With PBE0@PBE, we obtain for CaPbTe2 (space group P4/mmm) a calculated Eg^dir of 2.043 eV.
With BLYP, we obtain for auricupride (AuCu₃) (biaxially strained by -0.8% in the (001) plane) a DOS within ~0.2 eV of EF of 0.292 states/eV per atom, an energy relative to the unstrained structure of 0.342 meV atom⁻¹ and an average of the two in-plane principal stresses (tension taken as positive) of -0.632 GPa.
Calculations on MoSi2-type Au2Al (space group I4/mmm) with PBE+D3(BJ) (remark: without LO-TO splitting) yield an ω_max(Γ) of 207 1/cm.
Calculations on IrMn (space group C2/m, no. 12) (biaxially strained by -0.75% in the (001) plane) with PBEsol yield a calculated band gap of 0.00 eV.
With WC, we obtain for In3AlP4 (space group Cm) (-2.4% uniaxial strain along [001], other dimensions held) a calculated band gap of 1.04 eV. Experimentally, In3AlP4 (alloy, P63mc) has a band gap of 2.05 eV (nanostructure, 300 K, cathodoluminescence).
Calculations on Hf₂NbTi₂C₅ (space group R3m, no. 160) (biaxially strained by +0.75% in the (0001) plane) with PBE yield a strain perpendicular to the (0001) plane of -0.410 %.
With PBEsol, we obtain for Pd₃Ni₄Ge₄Si (space group I4mm, no. 107) (biaxially strained by -1% in the (001) plane) a volume per atom of 13.4 Å^3/atom.
With PET-OMat-S+D3(BJ) (machine-learned potential), we obtain for beta-Si₃N₄ (biaxially strained by +1% in the (0001) plane) an energy relative to the unstrained structure of 3.442 meV atom⁻¹ and an average of the two in-plane principal stresses (tension taken as positive) of 5.279 GPa.
Calculations on InAlS₃ (space group P6₃/mmc, no. 194) with PBEsol yield a hole conductivity effective mass (directional harmonic mean) of 0.703 m_e.
With PBEsol, we obtain for L12 Pd₃Sn (space group Pm-3m, no. 221) (remark: without LO-TO splitting) an ω_max(Γ) of 201 1/cm.
With PET-OMAD-S (machine-learned potential), we obtain for LaScBiAlO₆ (space group R3, no. 146) ([11-20], [1-100] shear strain component = +3.6%) an energy relative to the unstrained structure of 3.544 meV atom⁻¹ and a shear stress component of 2.181 GPa.
With PBE, we obtain for ordered Si₀.₅Sn₀.₅ (space group C2/c, no. 15) a volume per atom of 27.4 Å^3/atom.
With PBE, we obtain for TmCoS₃ (space group Pnma, no. 62) a formation energy from the elements of -1.48 eV atom⁻¹.
With PBEsol, we obtain for GeHgSTe (space group P4/mmm, no. 123) a volume per atom of 23.6 Å^3/atom.
Calculations on WAsO5 (space group Pnma) with SevenNet-l3i5 (machine-learned potential) yield a softest optical mode frequency at q = 0 (negative if unstable) of -477.1 1/cm.
Calculations on CoNiGeSi (space group Pmc2₁, no. 26) ([100] axis strained uniaxially by -1.5%) with MACE-MPA-0 (machine-learned potential) yield a volume per atom of 12.6 Å^3/atom.